First-principles data

According to DFT-PBE, PNbO4 [Cmcm] has a theoretical energy gap of 0.0 eV.

According to GW (G₀W₀@PBEsol), zincblende AlP (in the unit cell of GaP) has a theoretical smallest direct gap of 3.997 eV. Experiment gives unstrained AlP (F-43m) a smallest direct gap of 3.62 eV (experimental value from Madelung's handbook).

According to PET-MAD-S 1.6+D3(BJ) (machine-learned potential), hexagonal ZnTe [No. 180] has a bulk elastic modulus of 56 GPa. In the lab, ZnTe (F-43m) shows a bulk modulus of 51 GPa.

At the WC level, rhombohedral PbSn [No. 166] (initially CuPt-type) shows a volume of 28 A^3/atom.

At the DFT-PBEsol level, alpha-Si3N4 [P31c] (+2% biaxial strain in the (0001) plane) shows a volume of 11 A^3/atom. In experiments on unstrained Si3N4 (P31c), the volume is 10.49 Å³/atom (diffraction).

At the MACE-MPA-0 (machine-learned potential) level, tetragonal Fe₈Co₇Ni [No. 123] shows an elastic stiffness c44 of 140.8 GPa, a VRH Poisson's ratio of 0.289, a polycrystalline longitudinal sound velocity of 6.421 km s⁻¹, a transverse acoustic velocity vT in polycrystalline form of 3.496 km s⁻¹ and an elastic-constant Debye temperature TD of 511.8 K.

At the PW91 level, tetragonal Rb₂HfClI₅ [No. 107] (at a pressure of 2 GPa) shows a theoretical smallest direct gap of 1.784 eV.

At the HSE06@PBE level, PbSb2O6-type SrSb2O6 [P-31m] (-3% uniaxial strain along [0001]) shows a theoretical smallest direct gap of 4.837 eV.